[TPSS] CaCd₂P₂ (P3̄m1): calculated smallest direct gap = 1.001 eV; vs lab value: band gap 1.58 eV (powder, photoluminescence)
[evGW0@r2SCAN] Se (Pnnm): calculated smallest direct gap = 2.580 eV; vs lab value: Se (P3221): smallest direct gap 1.95 eV (at an unstated temperature)
[vdW-DF-cx] Ca₂WSeO₈ (P2/c): calculated smallest direct gap = 3.885 eV
[rSCAN] LiH₃NI (P2₁): calculated smallest direct gap = 4.611 eV